Computed values

Cs1 O8 P3 [P1]; DD-r²SCANH with spin-orbit coupling; calculated band-gap energy 10.00 eV
K1 Sn2 Te3 [P$\bar{3}$m1]; DFT (r2SCAN); calculated band-gap energy 0.00 eV
Ni1 Se8 V5 [P2$_{1}$/m]; DFT-PBEsol; calculated band-gap energy 0.00 eV
Ag1 Li2 Sn1 [Fm$\bar{3}$m]; DFT-PBE; calculated band-gap energy 0.00 eV
XA-type Fe$_{2}$NiAl; DFT-PBE; calculated band-gap energy 0.00 eV
Ba3 Sn5 [Cmcm]; DFT (r2SCAN); calculated band-gap energy 0.00 eV
Ba1 Se6 Sn2 Zn1 [P1]; HSEsol; calculated band-gap energy 2.14 eV
Be1 F4 Na1 Rb1 [P3]; DD-r²SCANH with spin-orbit coupling; calculated band-gap energy 13.05 eV
sodium bismuthate(V) (NaBiO$_{3}$) [Pnma]; hybrid DFT (HSE06); calculated band-gap energy 1.48 eV [experimental value: NaBiO3 (R-3): band gap 2.53 eV]
monoclinic cobalt monogermanide; DFT (r2SCAN); calculated band-gap energy 0.00 eV [experimental value: CoGe (P213): band gap 0 eV (metallic, no gap)]
α-platinum(IV) oxide [P$\bar{3}$m1]; HSE06+D3; calculated band-gap energy 3.11 eV [experimental value: PtO2 (P-3m1): band gap 1.8 eV (nanostructure, quoted from Jin et al.)]
Ca1 O4 Sr3 [R$\bar{3}$m]; hybrid DFT (HSE06); calculated band-gap energy 4.83 eV
Ga2 H7 Na1 [P2$_{1}$]; DFT (r2SCAN); calculated band-gap energy 5.48 eV
Hf1 S2 Se4 Zr2 [P$\bar{3}$m1]; hybrid DFT (HSE06); calculated band-gap energy 1.06 eV
Na2 S3 Zr1 [C2/m]; hybrid DFT (HSE06); calculated band-gap energy 2.66 eV
Na2 Nb1 O6 Ta1 [P2$_{1}$]; hybrid DFT (HSE06); calculated band-gap energy 3.92 eV
Li2 Mg1 O4 Zr1 [I$\bar{4}$m2]; an optimally tuned hybrid with spin-orbit coupling; calculated band-gap energy 5.74 eV
monoclinic gadolinium(III) oxide [C2/m]; hybrid DFT (HSE06); calculated band-gap energy 5.33 eV [experimental value: optical gap 5.1 eV (roughly, at an unstated temperature, by electron energy-loss spectroscopy, on a thinned polycrystal)]
Cl4 Cs1 Mn1 [P4/mbm]; r²SCAN+U; calculated band-gap energy 1.17 eV
niobium tetraiodide (NbI$_{4}$) [Cmc2$_{1}$]; hybrid DFT (HSE06); calculated band-gap energy 1.01 eV
Al1 Be1 Na1 P2 [P3m1]; hybrid DFT (HSE06); calculated band-gap energy 2.38 eV
Cu1 Sc1 Se3 Sr1 [Cmcm]; HSEsol; calculated band-gap energy 1.44 eV
BaPd4Se6 [C2/m]; hybrid DFT (HSE06); calculated band-gap energy 0.51 eV
Ag2 Ra1 S4 Sn1 [I$\bar{4}$2m]; DFT (r2SCAN); calculated band-gap energy 0.71 eV
magnesium tetraphosphide (MgP$_{4}$) [P2$_{1}$/c]; DD-r²SCANH; calculated band-gap energy 1.37 eV
Br1 Hf2 Nb1 O6 [Pm]; hybrid DFT (HSE06); calculated band-gap energy 1.87 eV
As2 Co2 Mn1 Ta1 [I$\bar{4}$2d]; DFT-PBE; calculated band-gap energy 0.00 eV
Ge1 Mn3 O12 Pr4 [P$\bar{1}$]; r²SCAN+U (remark: 4f levels left out); calculated band-gap energy 0.20 eV
Cd1 Na2 O2 [P2$_{1}$/c]; hybrid DFT (HSE06); calculated band-gap energy 2.06 eV
Ag1 Au1 Ga2 O4 [R3m]; hybrid DFT (HSE06); calculated band-gap energy 0.82 eV
BaZnAsF [P4/nmm], start: HSE06; GW (G0W0 from HSE06); calculated band-gap energy 1.57 eV
La2 S5 Sn1 [Pbam]; r²SCAN+rVV10; calculated band-gap energy 0.17 eV